DFT results

KInS2 (R-3m)
functional: PET-OMAD-S (machine-learned potential)
energy of formation: -0.9 eV/atom

potassium metatantalate (KTaO<sub>3</sub>) (Pm-3m), started as Pm-3m
functional: BEEF-vdW
computed smallest direct gap: 2.816 eV
lab value: smallest direct gap = 4.15 eV (295 K, spectroscopic ellipsometry)

Ba2ZnCd (P4/mmm), on the lattice of Ba2ZnIn
functional: PBEsol
phonon-limited resistivity at 300 K: 26 μΩ cm

ScLuCsF<sub>7</sub> (Amm2)
functional: SevenNet-0 (machine-learned potential)
volume: 16 Å³/atom

GaMn<sub>2</sub>Cr (Fm-3m), -1.2% biaxial strain in the (001) plane
functional: PET-OMat-S (machine-learned potential)
energy relative to the unstrained cell: 2.492 meV/atom
mean in-plane stress, positive in tension: -2.711 GPa

Cu<sub>4</sub>ZrLi (F-43m), +3% shear strain between [110] and [001]
functional: r2SCAN
remark: without LO-TO splitting
top optical phonon: 368 cm-1

Sc<sub>2</sub>SbAsO<sub>6</sub> (R3m)
functional: PBEsol
mean electron mass: 0.77 m_e

Zn<sub>2</sub>HgMg<sub>2</sub>Se<sub>5</sub> (R3m)
functional: r2SCAN
hole mass (harmonic mean over directions): 0.351 m_e

CdNaCs<sub>2</sub>F<sub>6</sub> (Fm-3m), +3.6% biaxial strain in the (001) plane
functional: r2SCAN
density of states within about 0.2 eV of the Fermi level: 0.879 states/eV per atom
energy relative to the unstrained cell: 9.126 meV/atom
mean in-plane stress, positive in tension: 2.127 GPa

TlInH2S2 (P-1)
functional: r2SCAN+D3(BJ)
hole mass (harmonic mean over directions): 2.080 m_e
shear modulus (Hill average): 7.07 GPa
Young's modulus (Hill average): 17.85 GPa
highest zone-centre vibration of the computed cell: 4346 cm⁻¹
energy of mixing from InHS and TlHS in the P-1 structure: -25.79 meV/atom
Poisson's ratio (Hill average): 0.262

GaAl<sub>3</sub>Fe<sub>2</sub> (C2)
functional: r2SCAN
mean distance from Al to its 10 nearest neighbours: 2.570 Å
mean distance from Ga to its 10 nearest neighbours: 2.571 Å

CaF2-type cobalt disilicide
functional: HSE06
density of states within about 0.4 eV of the Fermi level: 0.218 states/eV per atom

Al<sub>4</sub>Cu<sub>2</sub>Ir (Cmmm)
functional: PBEsol
density of states within about 0.2 eV of the Fermi level: 0.246 states/eV per atom
shear modulus (Hill average): 90.18 GPa
Young's modulus (Hill average): 224.6 GPa
Poisson's ratio (Hill average): 0.245
longitudinal speed of sound in a polycrystal: 6.136 km/s
transverse speed of sound in a polycrystal: 3.566 km/s

InAl<sub>3</sub>Mg<sub>2</sub>O<sub>8</sub> (Cm), on the lattice of Mg2Al3GaO8
functional: DD-r2SCANH+SOC
computed band gap: 7.3 eV

Al<sub>2</sub>PTaO<sub>8</sub> (Cmmm)
functional: HSE06
computed band gap: 3.1 eV

Mg2Y6Ga3Si (I4mm), -2.4% biaxial strain in the (001) plane, other dimensions held
functional: MACE-MPA-0 (machine-learned potential)
lowest optical phonon at the zone centre (negative if imaginary): 69.19 cm⁻¹

Mn<sub>3</sub>Ta<sub>2</sub>Ti (P4/mmm)
functional: PET-OMat-S (machine-learned potential)
elastic constant C44: 65.02 GPa
Poisson's ratio (Hill average): 0.313
longitudinal speed of sound in a polycrystal: 5.325 km/s
transverse speed of sound in a polycrystal: 2.777 km/s
elastic Debye temperature: 383.9 K

AgScMnCl6 (P312), on the lattice of KScMnCl6
functional: LDA
net moment: 0.6 μB/atom

AlCu<sub>2</sub>Nb (P4mm)
functional: r2SCAN
volume: 14 Å³/atom

InLaTe<sub>2</sub> (R3m), +1% uniaxial strain along [11-20]
functional: SCAN0
computed band gap: 1.8 eV

In<sub>2</sub>Mg<sub>2</sub>S<sub>3</sub>Te<sub>2</sub> (P-3m1)
functional: DD-r2SCANH
computed smallest direct gap: 2.755 eV

In<sub>2</sub>AgNaSe<sub>3</sub>Te (P1)
functional: r2SCAN
remark: doubtful: the cell and its end members may not have kept one structure
energy of mixing from Ag2In2Se3Te and Na2In2Se3Te in the C2 structure: 9.260 meV/atom

PtNb<sub>2</sub> (I4/mcm), at 3 GPa
functional: r2SCAN+SOC
density of states within about 0.2 eV of the Fermi level: 0.836 states/eV per atom

In3SbS3 (Cm)
functional: PBEsol
density of states within about 0.2 eV of the Fermi level: 0.042 states/eV per atom